DFT results

Q: What does HSE06 give for YTi2Fe3 [P4/mmm]?
A: The elastic stiffness coefficient c$_{33}$ is 336.8 GPa, the elastic stiffness coefficient c$_{44}$ is 87.42 GPa, the Poisson's ratio from the Hill-averaged bulk and shear moduli is 0.234, the polycrystalline longitudinal elastic wave velocity v$_{l}$ is 6.606 km/s, the polycrystalline transverse sound velocity is 3.893 km/s and the Debye temperature derived from elastic moduli is 529.4 K.

Q: What does r2SCAN give for defect chalcopyrite zinc aluminum telluride?
A: The mass per unit volume is 4.815 g/cc, the mean nearest-neighbour distance is 2.641 angstrom, the unit-cell edge length a is 6.042 angstrom, the unit-cell parameter c is 11.90 angstrom and the closest interatomic contact involving zinc is 2.667 angstrom.
As measured, it has a density of 4.95 g/cm³ (defect chalcopyrite (uncertain)) and a = 5.94, c = 12.03 Å (experimental value quoted from Hahn et al.).

Q: What does PBEsol give for NiZnSi [P4$_{2}$/mmc]?
A: The wavenumber of the lowest-lying optical phonon at the Brillouin zone centre (negative if imaginary) is -38.78 1/cm.

Q: What does r2SCAN give for Sr$_{2}$RuH$_{6}$ [Fm$\bar{3}$m] (remark: doubtful)?
A: The reciprocal of the direction-averaged inverse hole effective mass is 6.198 mₑ.